* Sn2Sr5As6 (Pbam): r²SCANh calculated band gap 0.8 eV
* Ge2RuI6 (R-3): r²SCAN+rVV10 calculated band gap 1.2 eV
* NaSi2BO6 (C2): DD-r²SCANH calculated band gap 10.1 eV
* CaSrSi4 (I-4m2): r2SCAN calculated band gap 0.0 eV
* SnCsAs (Pnma): r²SCAN+rVV10 calculated band gap 0.4 eV
* SbPO4 (P21/m): HSE06 calculated band gap 5.5 eV
* ZnPb2F6 (Cmce): HSE06 calculated band gap 6.1 eV
* NbTaTi2 (Cmmm): r2SCAN calculated band gap 0.0 eV
* Ag2SrSnSe4 (I-42m): HSE06 calculated band gap 0.4 eV
* K2ClF (R-3m): DD-r²SCANH calculated band gap 9.1 eV
* Ni4YSi2 (P4_2/mnm): r2SCAN calculated band gap 0.0 eV
* Mn3NiY4O12 (P-1): r²SCAN+U calculated band gap 0.5 eV
* BiPdRb2As (Ama2): r2SCAN calculated band gap 1.1 eV
* PtBe2Cs2Se4 (C2/m), ISPIN = 1: r²SCAN+rVV10 calculated band gap 1.7 eV
* HfScLiO4 (P2/m): HSE06 calculated band gap 5.7 eV
* Pb2PtO6 (Pnnm), no spin: r2SCAN calculated band gap 0.9 eV
* ThY2BaO6 (P-3m1): HSE06 calculated band gap 4.7 eV
* KC8Br (Pmmm): r²SCAN+rVV10 calculated band gap 0.0 eV
* W2NaO6 (P4/m): r²SCAN+U calculated band gap 0.0 eV
* Rh2CuO6 (Pnnm): r2SCAN calculated band gap 0.1 eV
* Mg2OsH6 (Fm-3m): HSE06 calculated band gap 4.7 eV
* ZnCN2 (P3_121): HSE06 calculated band gap 5.2 eV [expt.: ZnCN2 (I-42d): band gap 4.32 eV (indirect gap)]
* PdRb2S6 (P4_2/m), start: r²SCAN: GW (G0W0 from r²SCAN) calculated band gap 2.5 eV
* BaP4 (P4_2/nmc): HSE06 calculated band gap 2.0 eV